Computed values

* Ba$_2$Cu$_6$GaAl in R$\bar{3}$m, No. 166: r2SCAN interband ε2 (0.5 eV) 80, interband ε2 (0.75 eV) 58, interband ε2 (1 eV) 44, interband ε2 (1.25 eV) 33, interband ε2 (1.5 eV) 26, interband ε2 (2 eV) 12
* CH$_6$N$_2$O$_3$ in Pbcn, No. 60: r2SCAN+rVV10 volume 8.1 Å³/atom; vs experimental value: volume 8.70 Å³/atom (diffraction)
* MgRh$_3$B in Imm2, No. 44: r2SCAN states at the Fermi level 0.76 per eV per atom
* NaLiPbF$_6$ in P$\bar{3}$1c, No. 163: r2SCAN field gradient Vzz (Na) 0.026 ×10²¹ V/m², field gradient's asymmetry (Na) 0.00, quadrupole coupling size (Na) 0.065 MHz, highest NQR line (Na) 0.032 MHz, field gradient Vzz (Li) -0.045 ×10²¹ V/m², field gradient's asymmetry (Li) 0.00
* HfZn$_2$ in P6$_3$/mmc, No. 194: r2SCAN reflectance (450 nm) 42 %, reflectance (550 nm) 45 %, reflectance (633 nm) 49 %, reflectance (650 nm) 50 %
* Ti$_2$MoFe in Pmma, No. 51: r2SCAN volume 14.6 Å³/atom
* BaYAuTe3 in P21/m: r2SCAN+rVV10 bulk modulus 38 GPa
* Cu2MnCr3Se8 in R-3m: r2SCAN states at the Fermi level per eV per atom of its element (Cu 3d) 0.31, states at the Fermi level per eV per atom of its element (Mn 3d) 0.11, states at the Fermi level per eV per atom of its element (Cr 3d) 0.18, states at the Fermi level per eV per atom of its element (Se 4p) 0.34
* CuNiTe in F$\bar{4}$3m, No. 216: r2SCAN interband ε2 (0.5 eV) 29, interband ε2 (0.75 eV) 9.0, interband ε2 (1 eV) 4.1, interband ε2 (1.25 eV) 2.8, interband ε2 (1.5 eV) 3.8, interband ε2 (2 eV) 8.4
* Ca6CuGa5 in Cmmm: r2SCAN resistivity times mean free path along worst axis 16.5 ×10⁻¹⁶ Ω m²
* Fe$_{13}$Co$_3$ in P4/mmm, No. 123: r2SCAN bulk modulus 192 GPa
* KFeP$_2$S$_7$ in C2, No. 5: r2SCAN electron density of states mass 6.9 m_e, effective density of conduction states at 300 K 4.6e+20 per cm³, distance to the next conduction band of its spin 0.13 eV, hole mass 3.9 m_e, hole density of states mass 3.7 m_e, effective density of valence states at 300 K 1.8e+20 per cm³